ScRhTe [F-43m]
functional: DFT (PBE)
magnetic moment per atom: 0.00 μB/atom

ReMnSr2O6 [I4/mmm]
functional: r2SCAN meta-GGA
maximum magnetic moment on an individual atom: 3.17 Bohr magnetons
saturation magnetisation μ_0M_s: 0.21 T
abs((N_↑ − N_↓)/(N_↑ + N_↓)) at E_F: 77 %
energy by which FM order is favored over the best competing order: 50.2 meV per magnetic atom
observed: ReMnSr2O6 (double perovskite, P21/c): saturation moment per atom = 0.28 μB (4.2 K, at 5 T)

VHfI6 [P-31m]
functional: r²SCAN+rVV10
mean atomic volume: 37.3 A^3/atom

barium zinc tungstate [R-3m]
functional: r2SCAN meta-GGA
mass per unit volume: 7.39 g cm⁻³
formation energy ΔE_cp relative to the most competing phases: 29 meV atom⁻¹
atomization energy per atom: 5.73 eV/atom

Nb2CuSe4 [Pnnm]
functional: r²SCAN+rVV10
magnetic moment per atom: 0.00 μB/atom

trirutile-type V2LiF6
functional: r²SCAN+U
mass per unit volume: 3.66 g cm⁻³
formation energy ΔE_cp relative to the most competing phases: -25 meV atom⁻¹
Fermi-level density of states: 0.25 per eV per atom

LuMn4Si2H2 [P42/mnm]
functional: r2SCAN meta-GGA
mass per unit volume: 7.18 g cm⁻³
formation energy ΔE_cp relative to the most competing phases: 110 meV atom⁻¹
atomization energy per atom: 3.84 eV/atom
Fermi-level density of states: 0.58 per eV per atom

NaPd4P2 [P42/mnm]
functional: r²SCAN+rVV10
mean atomic volume: 15.6 A^3/atom

Ga2Ir6B [Fm-3m]
functional: r2SCAN meta-GGA
mass per unit volume: 17.58 g cm⁻³
atomization energy per atom: 6.24 eV/atom
Fermi-level density of states: 0.57 per eV per atom

aragonite-type europous carbonate
functional: r2SCAN meta-GGA
heat of formation: -2.38 eV/atom

Fe2ThSi2C [P4/mmm]
functional: r2SCAN meta-GGA
remark: the magnetic order is undecided
magnetic moment per atom: 0.00 μB/atom

hexagonal rhodium monoboride
functional: r2SCAN meta-GGA
mean atomic volume: 10.1 A^3/atom

NbRhO4 [I41md]
functional: evGW0
calculated VBM–CBM gap: 1.96 eV

NaLiMo2S4 [P-1]
functional: HSE06 hybrid DFT
calculated VBM–CBM gap: 1.47 eV

ordered Mg0.5Zn0.5Se [Pmc21]
functional: HSE06 hybrid DFT
calculated VBM–CBM gap: 2.96 eV

Tl2MoSiF6 [Fm-3m]
functional: r²SCAN+U
magnetic moment per atom: 0.00 μB/atom

Ni15V2Sc3 [R-3m]
functional: DFT (PBE)
magnetic moment per atom: 0.00 μB/atom

ScCdCsTe3 [Cmcm]
functional: r2SCAN meta-GGA
mean atomic volume: 36.3 A^3/atom

BeMnF4 [I41/amd]
functional: r²SCAN+U
maximum magnetic moment on an individual atom: 4.34 Bohr magnetons
saturation magnetisation μ_0M_s: 0.00 T
energy by which FM order is favored over the best competing order: -3 meV per magnetic atom

PtFeSb [F-43m]
functional: DFT (PBE)
maximum magnetic moment on an individual atom: 3.24 Bohr magnetons
saturation magnetisation μ_0M_s: 0.00 T
energy by which FM order is favored over the best competing order: -108 meV per magnetic atom

Ag4Sc [I4/m]
functional: r2SCAN meta-GGA
mass per unit volume: 8.92 g cm⁻³
formation energy ΔE_cp relative to the most competing phases: -12 meV atom⁻¹
atomization energy per atom: 3.29 eV/atom
Fermi-level density of states: 0.36 per eV per atom

VFeO3 [R-3]
functional: HSE06 hybrid DFT
heat of formation: -2.27 eV/atom

cuprite (red copper oxide)
functional: r2SCAN meta-GGA
ε_elec from r2SCAN: 8.31
observed: electronic permittivity = 6.46

Bi2CaS3Br2 [R-3m]
functional: r²SCAN+rVV10
heat of formation: -1.11 eV/atom

BeCdTe2 [Pna21]
functional: r2SCAN meta-GGA
heat of formation: -0.49 eV/atom

VCuRb2S4 [C2]
functional: r²SCAN+rVV10
mass per unit volume: 3.40 g cm⁻³
atomization energy per atom: 4.04 eV/atom

Mg7Cu2O10 [C2/m]
functional: r²SCAN+rVV10
mass per unit volume: 4.21 g cm⁻³
formation energy ΔE_cp relative to the most competing phases: 34 meV atom⁻¹
atomization energy per atom: 4.98 eV/atom

BaMgSiS4 [P-42m]
functional: r²SCAN+rVV10
calculated VBM–CBM gap: 3.79 eV

SrK2P4O12 [I-4]
functional: HSE06 hybrid DFT
calculated minimum direct energy gap: 7.62 eV
mass per unit volume: 2.75 g cm⁻³
formation energy ΔE_cp relative to the most competing phases: -11 meV atom⁻¹
observed: density = 2.838 g/cm³ (tetragonal, X-ray diffraction)

Ca4UO5 [I4/m]
functional: r²SCAN+U
maximum magnetic moment on an individual atom: 2.44 Bohr magnetons
saturation magnetisation μ_0M_s: 0.00 T
abs((N_↑ − N_↓)/(N_↑ + N_↓)) at E_F: 0.0 %
energy by which FM order is favored over the best competing order: -10 meV per magnetic atom

CuPtNiMn [Pmmm]
functional: DFT (PBE)
mean atomic volume: 13.1 A^3/atom

Nd(OH)3 [P63/m], no spin
functional: r²SCAN+rVV10
heat of formation: -2.11 eV/atom
observed: Nd(OH)3 (P63/m): formation enthalpy = -2.0782 eV/atom